In experiments on unstrained SrTiO3 (Pm-3m), the volume is 11.91 Å³/atom (diffraction). r2SCAN meta-GGA gives SrTiO3 (space group Amm2, orthorhombic) (+1.6% strain applied along the [100] axis) a volume per atom of 12.0 Å³/atom. GGA-PBE gives TaVCr2Co2 (space group Amm2, orthorhombic) a volume per atom of 12.6 Å³/atom. r2SCAN meta-GGA gives ordered W0.4Mo0.6 (space group C2/m, monoclinic) a volume per atom of 15.8 Å³/atom. GGA-PBEsol gives Zr6Co7Al16 (space group Fm-3m, cubic) (-0.5% strain applied along the [001] axis) a volume per atom of 14.7 Å³/atom. PET-MAD-S 1.6 (machine-learned potential) gives ZrIn3 (space group Pm-3m) a volume per atom of 22.4 Å³/atom. When KCoO2 (P4/nmm) is measured, the volume is 14.36 Å³/atom (diffraction). GGA-PBEsol gives KCoO2 (space group Cmme) a volume per atom of 13.9 Å³/atom. Measurements on NbC (Fm-3m) find a volume of 11.16 Å³/atom (diffraction). rSCAN predicts that rock-salt NbC has a volume per atom of 11.2 Å³/atom. GGA-PBEsol gives V2Al5 (space group P4/mbm, tetragonal) (-1% strain applied along the [100] axis) a volume per atom of 15.4 Å³/atom. MACE-MPA-0 (machine-learned potential) gives ordered Mg0.125Cd0.375Zn0.5O (space group Pm, monoclinic) (+2.25% strain applied along the [001] axis) a volume per atom of 14.1 Å³/atom. GGA-PBE predicts that tetragonal Ruddlesden-Popper Sr3Hf2O7 (space group I4/mmm, tetragonal) (+0.8% (001) biaxial strain) has a volume per atom of 15.2 Å³/atom. MACE-MPA-0 (machine-learned potential) gives CsNC (space group Amm2, orthorhombic) a volume per atom of 26.8 Å³/atom. r2SCAN+SOC predicts that MgSnSiO5 (space group Amm2, orthorhombic) (+0.8% strain applied along the [001] axis) has a volume per atom of 11.1 Å³/atom. GGA-PBE predicts that Nb4Co7Cu (space group P2/m, monoclinic) (+1.5% strain applied along the [001] axis) has a volume per atom of 12.9 Å³/atom. MEAM (force field) predicts that MnFe6Co (space group P4/mmm, tetragonal) (-1% (001) biaxial strain) has a volume per atom of 11.7 Å³/atom. In the lab, Fe3O4 (Fd-3m) shows a volume of 10.56 Å³/atom (diffraction). PET-OMat-S (machine-learned potential) predicts that magnetite (Fe3O4) (space group Fd-3m, cubic) (remark: not the ground state) has a volume per atom of 11.4 Å³/atom. When GaAs (F-43m) is measured, the volume is 22.59 Å³/atom (diffraction). GGA-PBE predicts that WZ GaAs has a volume per atom of 24.0 Å³/atom.